{"compound": "HfPd", "space_group": "No. 129", "method": "MACE-MPA-0 (machine-learned potential)", "min. optical phonon freq. at Γ (imag. as negative) [cm-1]": 98.64}
{"compound": "MgZn2Se3", "space_group": "No. 156", "method": "PET-MAD-S 1.6 (machine-learned potential)", "bulk modulus [GPa]": 55}
{"compound": "InAsO4", "space_group": "C2221", "method": "PBEsol", "remark": "doubtful: it relaxed to a cell whose proportions differ from the given one's by over 8%", "mean high-frequency relative permittivity": 3.393, "long-wavelength refractive index n∞ averaged over polarisation directions": 1.842}
{"compound": "YTlPbI6", "space_group": "P312", "method": "BLYP", "remark": "without LO-TO splitting", "maximum zone-center phonon frequency (no LO-TO splitting) [cm-1]": 143}
{"compound": "MgHg2ZnSe4", "space_group": "No. 160", "system": "+2.4% [0001] uniaxial strain, lateral dimensions fixed", "method": "HISS+SOC", "calculated E_gap [eV]": 1.09}
{"compound": "Ca4BiTe2Br", "space_group": "No. 139", "system": "pressurized to 0.5 GPa", "method": "HSE06", "calculated E_gap [eV]": 1.77}
{"compound": "LaFeSi3", "space_group": "No. 42", "method": "PBEsol+DMFT", "maximum dynamically screened moment of a d shell in the paramagnetic state [μ_B]": 0.174, "largest instantaneous d-shell magnetic moment [μ_B]": 1.640, "quasiparticle mass enhancement factor m*/mb": 1.191}
{"compound": "AgGa5S4Se4", "space_group": "P-42m", "method": "BLYP", "cell volume per atom [Å³ per atom]": 26.4}
{"compound": "CdS", "space_group": "No. 186", "method": "OFR2", "cell volume per atom [Å³ per atom]": 25.0, "observed": "CdS (F-43m): volume 24.81 Å³/atom (diffraction)"}
{"compound": "GaAl4N5", "space_group": "Immm", "system": "-3% uniaxial strain along [010]", "method": "r2SCAN", "min. optical phonon freq. at Γ (imag. as negative) [cm-1]": 154.3, "lattice thermal conductivity at room temperature, averaged over x, y and z [W/m-K]": 31.51, "average lattice thermal conductivity of the isotopically pure crystal at room temperature [W/m-K]": 31.74}
{"compound": "Ga3AlPAs3", "space_group": "Pmm2", "system": "+1.5% biaxial strain in the (001) plane, other dimensions held", "method": "PBEsol", "remark": "without LO-TO splitting", "maximum zone-center phonon frequency (no LO-TO splitting) [cm-1]": 396}
{"compound": "CoCu2In2", "space_group": "No. 156", "method": "HSE06", "remark": "doubtful", "magnetization M [Bohr magnetons per atom]": 0.37}
{"compound": "Cd2Hg2ZnSe5", "space_group": "No. 160", "system": "(10-10) in-plane biaxial strain of +2.4%", "method": "LDA", "cell volume per atom [Å³ per atom]": 27.2}
{"compound": "Ca5VO6", "space_group": "No. 12", "system": "uniaxial strain ε = +2% along [010]", "method": "PBEsol", "remark": "not the ground state", "cell volume per atom [Å³ per atom]": 12.8}
{"compound": "MgScPtCu", "space_group": "No. 216", "method": "HSE06", "remark": "doubtful: it includes the strain energy of another functional's geometry", "formation energy [eV atom⁻¹]": -0.76}
{"compound": "TaNiCu4", "space_group": "No. 216", "system": "fixed TaPtCu4 cell", "method": "r2SCAN+rVV10", "density of states within about 0.2 eV of the Fermi energy [states/eV per atom]": 0.615}
{"compound": "Ta4AlC2As", "space_group": "No. 187", "method": "MACE-MPA-0 (machine-learned potential)", "bulk modulus [GPa]": 219}
{"compound": "TiZrMoSi6", "space_group": "No. 3", "method": "r2SCAN", "cell volume per atom [Å³ per atom]": 14.6}
{"compound": "TiNb2Ni3", "space_group": "No. 123", "method": "optB86b-vdW", "density of states within about 0.4 eV of the Fermi energy [states/eV per atom]": 1.067}
{"compound": "Zn6SSe5", "space_group": "No. 156", "method": "Stillinger-Weber (force field)", "remark": "without LO-TO splitting", "maximum zone-center phonon frequency (no LO-TO splitting) [cm-1]": 438}
{"compound": "GeSi2", "space_group": "Imma", "system": "+0.5% uniaxial strain along [010]", "method": "LDA", "cell volume per atom [Å³ per atom]": 20.6}
{"compound": "WSi3C4", "space_group": "No. 38", "system": "(001) in-plane biaxial strain of -1.5%", "method": "MACE-MPA-0 (machine-learned potential)", "strain-induced change in total energy [meV/atom]": 4.601, "mean in-plane stress (negative in compression) [GPa]": -4.410}
{"compound": "MgTi2Pt2", "space_group": "No. 71", "method": "HSE06", "density of states within about 0.2 eV of the Fermi energy [states/eV per atom]": 0.435, "spin polarization ratio near the Fermi energy [%]": -24.37, "maximum site-projected spin moment [μ_B]": 0.624}
{"compound": "α-Co", "space_group": "No. 194", "system": "uniaxial strain ε = +2% along [1-100]", "method": "PBEsol", "remark": "doubtful", "mean carrier speed at the Fermi energy [10⁵ m/s]": 3.441}
{"compound": "Au2ZrCl6", "space_group": "No. 164", "method": "LDA", "remark": "doubtful", "mean high-frequency relative permittivity": 4.545, "long-wavelength refractive index n∞ averaged over polarisation directions": 2.132}
{"compound": "TlSbTeO6", "space_group": "No. 149", "system": "biaxially strained by +2% in the (0001) plane, cell otherwise fixed", "method": "MACE-MPA-0 (machine-learned potential)", "strain-induced change in total energy [meV/atom]": 9.792, "mean in-plane stress (negative in compression) [GPa]": 4.365}
{"compound": "Rb2CsTcO4", "space_group": "No. 82", "method": "PBEsol", "arithmetic mean of the Voigt and Reuss shear moduli [GPa]": 9.58, "modulus of elasticity (Hill average) [GPa]": 25.75, "stiffness matrix element C11 [GPa]": 61.64, "stiffness matrix element C12 [GPa]": 22.71, "stiffness matrix element C13 [GPa]": 23.50}
{"compound": "TaSi5Mo2Ru4", "space_group": "I4/mmm", "method": "PBEsol", "calculated E_gap [eV]": 0.00}
{"compound": "InAlPBi", "space_group": "P2221", "method": "mBEEF", "formation energy [eV atom⁻¹]": -0.17}
{"compound": "Ti3NbB4", "space_group": "Cm", "method": "PBEsol", "longitudinal wave velocity of the polycrystalline aggregate [km/s]": 9.568, "isotropic aggregate VS [km/s]": 6.064, "Debye temperature ΘD from the average sound velocity [K]": 904.1}
{"compound": "Fe3Ge", "space_group": "No. 221", "method": "LDA", "cell volume per atom [Å³ per atom]": 11.1, "observed": "Fe3Ge (P63/mmc): volume 12.21 Å³/atom (diffraction)"}
{"compound": "MnCoSi4", "space_group": "No. 123", "system": "fixed MnOsSi4 cell", "method": "PBEsol", "remark": "without LO-TO splitting", "maximum zone-center phonon frequency (no LO-TO splitting) [cm-1]": 466}